DFT results

crystal	symmetry	case	functional	remark	net magnetic moment [μB/atom]	experiment
cubic Al4Rh7CoMn4	No. 215	in the unit cell of Mn4CoCu7Al4	r2SCAN meta-GGA	-	1.04	-
triclinic Ni8Pt2FeMn5	No. 2	-3% equibiaxial strain in (001)	r2SCAN meta-GGA	-	1.77	-
tetragonal Ag4Cu4Ru	No. 139	-	r2SCAN+rVV10	-	0.17	-
orthorhombic Ni6Co2FeMn3	No. 25	-	r2SCAN meta-GGA	doubtful: the cell isn't fully relaxed	1.81	-
rutile vanadium(IV) oxide	-	-1.2% [110] uniaxial strain	HSE06 hybrid DFT	-	0.33	-
Pu3Sn	P4mm	+1.5% biaxial strain in the (100) plane, other dimensions held	DFT (PBEsol)	-	0.00	-
trigonal manganese silicon telluride (Mn3Si2Te6)	No. 163	at 4.5 GPa	HSE06 hybrid DFT	not the ground state	1.21	-
cubic InCoZrMg	No. 216	in the unit cell of MgZrIrIn	mTASK	doubtful	0.06	-
CaFeF5	Immm	-	DFT (PBEsol)	doubtful: it relaxed to a cell whose proportions differ from the given one's by over 8%	0.00	-
Hf2Co3Ni4	C2/m	-	r2SCAN meta-GGA	-	0.46	-
tetragonal In2NiIr2CrTi2	No. 115	-	DFT-LDA	-	0.12	-
Mn2CoSi3	Cmmm	+3% uniaxial strain along [100]	r2SCAN meta-GGA	-	0.00	-
cubic perovskite strontium ferrate(IV)	No. 221	uud state	DFT (PBEsol)	-	0.24	SrFeO3 (Pm-3m): saturation moment per atom 0.7 μB (in a saturating field, 4 K, pulsed-field magnetization along [111])
tetragonal Zn4Pt5Fe	No. 123	-	DFT (PBEsol)	-	0.35	-
tetragonal NiMnCeGe2	No. 119	-	r2SCAN+SOC	-	0.92	-
orthorhombic Ag5Cr	No. 65	uud state	DFT-LDA	-	0.25	-
tetragonal Pt2USi2	No. 139	-	LDA (VWN)	-	0.00	-
tetragonal AlPrBaO4	No. 107	-	DFT-LDA	-	0.29	-
CrIr3	Pm-3m	-	AM05	-	0.28	-
monoclinic MoZrTi2S8	No. 10	in the unit cell of Ti2ZrMoSe8	HSEsol	-	0.17	-
orthorhombic Ni2Cd	No. 62	-	DFT (PBEsol)	-	0.06	-
MnCu5Al	P4/mmm	-	r2SCAN meta-GGA	not the ground state	0.00	-
MgLa2CoO6	R-3	-0.8% uniaxial strain along [0001]	r2SCAN meta-GGA	-	0.10	-
tetragonal Pt2CoW	No. 139	opposite spins on successive (101) layers	SOGGA11	-	0.00	-
GdZnAsO	P4/nmm	-	r2SCAN meta-GGA	-	1.75	-
Cr2PdCu	P4/mmm	-	DFT (PBEsol)	-	0.00	-
orthorhombic RuCo3Eu2Si4	No. 21	+3% [010] uniaxial strain	DFT (PBEsol)	-	1.36	-
LaNiO2	P4/mmm	at 5 GPa	HSE06 hybrid DFT	-	0.24	-
hexagonal Sn2V	No. 181	-	r2SCAN meta-GGA	-	0.33	-
Ni3Mg	I4/mmm	-	DFT-LDA	-	0.23	-
PdF2-type nickel difluoride	-	magnetic configuration: parallel	DFT (PBEsol)	-	0.67	-
monoclinic Fe2Mn2Ge2N	No. 12	-	MS-PBEl	-	1.07	-